First-principles data

[r²SCAN] monoclinic HfTe₄ (P2₁/m): E_form = -0.6 eV/atom
[HSEsol] tetragonal MgZn₃Se₄ (I4̄2m): E_form = -1.0 eV/atom
[r²SCAN] tetragonal Tl₅Cu₄S₄ (I4/m): E_form = -0.3 eV/atom
[r²SCAN] monoclinic ScSe₂ (C2/m): E_form = -1.6 eV/atom
[PBEsol] orthorhombic Nd₂Rh₃Al₉ (Cmcm): E_form = -0.8 eV/atom
[r²SCAN] monoclinic Pd₂AsTe (P2₁/c): E_form = -0.3 eV/atom
[r²SCAN+rVV10] rhombohedral Rh₃Te₈ (R3̄): E_form = -0.4 eV/atom
[r²SCAN] monoclinic Sn₂TeS (P2₁/m): E_form = -0.3 eV/atom
[r²SCAN+rVV10] Ga2MoO6 (P42/mnm): E_form = -2.1 eV/atom
[r²SCAN+rVV10] monoclinic La₄Cu₂O (C2/m): E_form = -0.9 eV/atom
[r²SCAN+U] Cu2FeO2(BO3) (P21/c): E_form = -1.6 eV/atom
[r²SCAN] rhombohedral Ba₂Hg₃Tl₃ (R3m): E_form = -0.4 eV/atom
[r²SCAN] rhombohedral Bi₆VO₁₂ (R3̄): E_form = -1.4 eV/atom
[r²SCAN+U+rVV10] monoclinic Cr₂F₅ (C2/c): E_form = -2.9 eV/atom
[r²SCAN] BaMn2P2 (I4/mmm): E_form = -1.1 eV/atom
[r²SCAN] monoclinic FeCo₄Ni₈ (C2/m): E_form = 0.0 eV/atom
[r²SCAN+U] rhombohedral ZnMnTi₂O₆ (R3): E_form = -2.7 eV/atom
[HSE06] GaAl7N8 (Cm): E_form = -1.4 eV/atom
[r²SCAN] γ-TiAl (P4/mmm): E_form = -0.5 eV/atom; vs expt.: formation enthalpy -72.7 kJ/mol
[r²SCAN+D4] rhombohedral Sc₂SbI₂ (R3̄m): E_form = -1.3 eV/atom
[r²SCAN] hexagonal LuPt₂B (P6₂22): E_form = -1.1 eV/atom
[r²SCAN] Sc2Fe2Si2C (C2/m): E_form = -0.6 eV/atom
[r²SCAN+U] triclinic SrFeSbO₅ (P1̄): E_form = -2.2 eV/atom
[r²SCAN] AgCrSnSe2S2 (Imm2): E_form = -0.6 eV/atom